Q: What does DFT (PBEsol) give for KCdInCl6 [#149] (at the lattice parameters of RbCdInCl6) (remark: doubtful)?
A: The hole conductivity effective mass (directional harmonic mean) is 4.509 m₀.

Q: What does r²SCAN+D3(BJ) give for Br [Cmce]?
A: The hole conductivity effective mass (directional harmonic mean) is 2.192 m₀.

Task: estimate the DFT (PBEsol) result for Hg3STe2 [#44].
Answer: bulk modulus 46 GPa

Q: What does DFT (PBEsol) give for Pt2Si3 [#194] (under biaxial strain of +3% in the (10-10) plane, other dimensions fixed)?
A: The N(E) within ~0.2 eV of EF is 0.330 states/eV per atom, the E(ε) − E(0) is 33.41 meV atom⁻¹ and the mean in-plane stress (negative in compression) is 10.43 GPa.

Q: What does r2SCAN meta-GGA give for Mo3Mn5 [#123] (remark: doubtful)?
A: The average volume per atom is 14.5 A^3/atom.

Q: What does HSE06 hybrid DFT give for K8NaLi3Sb4 [#44]?
A: The computed lowest direct bandgap is 1.074 eV.

Task: estimate the r2SCAN meta-GGA result for Cs2CrClBr5 [#107] (under biaxial strain of +2.4% in the (001) plane, other dimensions fixed).
Answer: mean NN distance 2.736 angstrom, smallest first-neighbour distance of chromium 2.330 angstrom and longest Cr bond length in the first coordination shell 2.536 angstrom

Task: estimate the vdW-DF-C09 result for LaPdAuSn2 [#129] (-0.75% [110] uniaxial strain).
Answer: average volume per atom 23.1 A^3/atom

Q: What does rev-vdW-DF2 give for Mo2STe3 [#156] (+3% (0001) biaxial strain)?
A: The lattice constant a is 3.554 angstrom, the c is 26.86 angstrom, the ρ is 6.858 g/cm3, the mean NN distance is 2.659 angstrom, the smallest first-neighbour distance of sulfur is 2.487 angstrom and the longest S bond length in the first coordination shell is 2.489 angstrom.

Task: estimate the r2SCAN meta-GGA result for LaFeNb2O7Br [#123].
Answer: N(E) within ~0.4 eV of EF 0.126 states/eV per atom, spin polarisation in the vicinity of the Fermi level -70.96 % and maximum spin magnetic moment on a single atom 3.635 μB

Task: estimate the HSE06 hybrid DFT result for Mg2Cd5STe6 [#8].
Answer: computed electronic band gap 1.76 eV

Task: estimate the r²SCAN+rVV10 result for Pd7Ge [#225].
Answer: formation energy -0.20 eV per atom

Task: estimate the r2SCAN meta-GGA result for Ga5N2PSb2 [#160].
Answer: N(E) within ~0.2 eV of EF 0.130 states/eV per atom

Task: estimate the DFT (PBEsol) result for Ba5Sr3Ca2Zn2 [#107] (I4mm configuration, 53% heteroatomic pairs).
Answer: N(E) within ~0.4 eV of EF 1.328 states/eV per atom, Voigt–Reuss–Hill shear modulus 8.97 GPa, aggregate Young's modulus Y (VRH) 22.21 GPa, total-energy difference E − E(ordered Imm2) 7.803 meV atom⁻¹, ν (Hill average) 0.239 and vL (polycrystal) 2.686 km/s

Task: estimate the CAM-B3LYP result for wurtzite-stannite Cu2CdGeS4 (-0.5% (010) biaxial strain).
Answer: computed lowest direct bandgap 4.602 eV
Experimentally, unstrained Cu2CdGeS4 (orthorhombic wurtzite-like, Pmn21) has a band gap of 2.05 eV (quoted from earlier experiment).

Task: estimate the r2SCAN meta-GGA result for RuPt8 [#139].
Answer: N(E) within ~0.2 eV of EF 1.707 states/eV per atom

Q: What does vdW-DF-cx give for Ru3Co2Rh3 [Pmm2]?
A: The net magnetization is 0.21 μ_B/atom.

Q: What does DFT (PBEsol) give for ErCuO3 [R-3c] (remark: not the ground state)?
A: The ρ is 8.905 g/cm3, the mean NN distance is 1.987 angstrom, the lattice constant a is 5.400 angstrom, the c is 12.35 angstrom and the mean distance between the erbium site and the 3 closest atoms is 2.218 angstrom.

Q: What does vdW-DF2 give for Hf4VSSe9 [#156]?
A: The net magnetization is 0.07 μ_B/atom.

Task: estimate the r2SCAN meta-GGA result for KMn2Br7 [#65] (remark: not the ground state).
Answer: average volume per atom 31.9 A^3/atom

Q: What does rev-vdW-DF2 give for W3VSe8 [#187] (-0.8% (10-10) biaxial strain)?
A: The net magnetization is 0.07 μ_B/atom.

Task: estimate the DFT-LDA result for RhCoPtAl [#47] (FM configuration).
Answer: computed electronic band gap 0.00 eV

Task: estimate the MS0 result for Ti4O5 [#87].
Answer: computed electronic band gap 0.00 eV

Task: estimate the DFT-LDA result for TaTiAl10 [#148] (-1% (11-20) biaxial strain).
Answer: N(E) within ~0.4 eV of EF 0.450 states/eV per atom

Q: What does WC give for GeSi13 [#8] (at 1.5 GPa) (remark: doubtful)?
A: The electron band mass is 0.26 m₀.

Q: What does HSE06 hybrid DFT give for Ir7Sn [#225] (remark: doubtful: it includes the strain energy of another functional's geometry)?
A: The formation energy is -0.06 eV per atom.

Q: What does r2SCAN meta-GGA give for Ag2AsOF5 [#44]?
A: The electron band mass is 0.53 m₀.

Q: What does r2SCAN meta-GGA give for C2N4O4Se3 [C2/c]?
A: The hole conductivity effective mass (directional harmonic mean) is 3.602 m₀.

Task: estimate the r²SCAN+rVV10 result for PbBi2S4 [#166] (-3% (0001) biaxial strain).
Answer: average volume per atom 25.4 A^3/atom
In the lab, unstrained PbBi2S4 (Pnma) shows a volume of 25.03 Å³/atom (diffraction).

Q: What does DFT-LDA give for Hf2FeIn [#123] (remark: doubtful: it relaxed to a cell whose proportions differ from the given one's by over 8%)?
A: The N(E) within ~0.2 eV of EF is 0.965 states/eV per atom, the average Fermi velocity is 2.238 10⁵ m/s and the maximum spin magnetic moment on a single atom is 0.000 μB.

Q: What does HSE06 hybrid DFT give for CuCNS [P63mc] (+2.25% shear strain between [0001] and [11-20])?
A: The computed electronic band gap is 3.49 eV.
In the lab, unstrained CuCNS (P63mc) shows a band gap of 3.6 eV.

Task: estimate the BLYP result for Ca2N2Cl [#15].
Answer: N(E) within ~0.2 eV of EF 0.367 states/eV per atom